Computed values

Calculations on tetragonal CsHg2Cl5 [No. 140] with r²SCAN yield a high-frequency dielectric constant ε_∞ (r2SCAN) of 3.01.

With r²SCAN, we obtain for LaTiTaO6 [P312] a high-frequency dielectric constant ε_∞ (r2SCAN) of 4.54.

Calculations on tetragonal TlSeH [No. 87] with r²SCAN yield a high-frequency dielectric constant ε_∞ (r2SCAN) of 7.31.

With r²SCAN, we obtain for rhombohedral LaAgO2 [No. 166] a high-frequency dielectric constant ε_∞ (r2SCAN) of 5.21.

With r²SCAN, we obtain for Sr3ZnNb2O9 [P-3m1] a high-frequency dielectric constant ε_∞ (r2SCAN) of 4.47.

Calculations on rhombohedral RbAcO2 [No. 166] with r²SCAN yield a high-frequency dielectric constant ε_∞ (r2SCAN) of 3.42.

Calculations on monoclinic BaTaVO6 [No. 7] with r²SCAN yield a high-frequency dielectric constant ε_∞ (r2SCAN) of 4.89.

Calculations on trigonal NaLiCdO2 [No. 156] with r²SCAN yield a high-frequency dielectric constant ε_∞ (r2SCAN) of 3.87.

Calculations on AgZr2(PO4)3 [R-3c] with r²SCAN yield a high-frequency dielectric constant ε_∞ (r2SCAN) of 3.04.

With r²SCAN, we obtain for β-antimony trioxide a high-frequency dielectric constant ε_∞ (r2SCAN) of 4.78.

With r²SCAN, we obtain for BaPbW2O8 [I-4] a high-frequency dielectric constant ε_∞ (r2SCAN) of 3.88.

With r²SCAN, we obtain for monoclinic silver tetrafluoroaurate [No. 12] a high-frequency dielectric constant ε_∞ (r2SCAN) of 4.16.

Calculations on 1T-SnSe2 [P-3m1] with r²SCAN yield a high-frequency dielectric constant ε_∞ (r2SCAN) of 9.21. As measured, SnSe2 (P-3m1) has an electronic permittivity of 9.4 (along c).

With r²SCAN, we obtain for rhombohedral YAgO2 [No. 166] a high-frequency dielectric constant ε_∞ (r2SCAN) of 4.60.

With r²SCAN, we obtain for monoclinic sodium stannite [No. 15] a high-frequency dielectric constant ε_∞ (r2SCAN) of 4.08.

With r²SCAN, we obtain for orthorhombic aluminum iodide [No. 62] a high-frequency dielectric constant ε_∞ (r2SCAN) of 3.78.

Calculations on monoclinic LiSrGaN2 [No. 10] with r²SCAN yield a high-frequency dielectric constant ε_∞ (r2SCAN) of 5.80.

Calculations on trigonal ScCuAsI [No. 164] with r²SCAN yield a high-frequency dielectric constant ε_∞ (r2SCAN) of 9.84.

With r²SCAN, we obtain for wurtzite boron arsenide a high-frequency dielectric constant ε_∞ (r2SCAN) of 9.14.

With r²SCAN, we obtain for orthorhombic BaHgS2 [No. 26] a high-frequency dielectric constant ε_∞ (r2SCAN) of 6.13.

With r²SCAN, we obtain for orthorhombic bismuth sulfoiodide [No. 59] a high-frequency dielectric constant ε_∞ (r2SCAN) of 8.57.

Calculations on hexagonal LiBeSb [No. 186] with r²SCAN yield a high-frequency dielectric constant ε_∞ (r2SCAN) of 11.72.

Calculations on tetragonal rubidium tribromide [No. 123] with r²SCAN yield a high-frequency dielectric constant ε_∞ (r2SCAN) of 4.71.

Calculations on rhombohedral RbBaBr3 [No. 161] with r²SCAN yield a high-frequency dielectric constant ε_∞ (r2SCAN) of 2.59.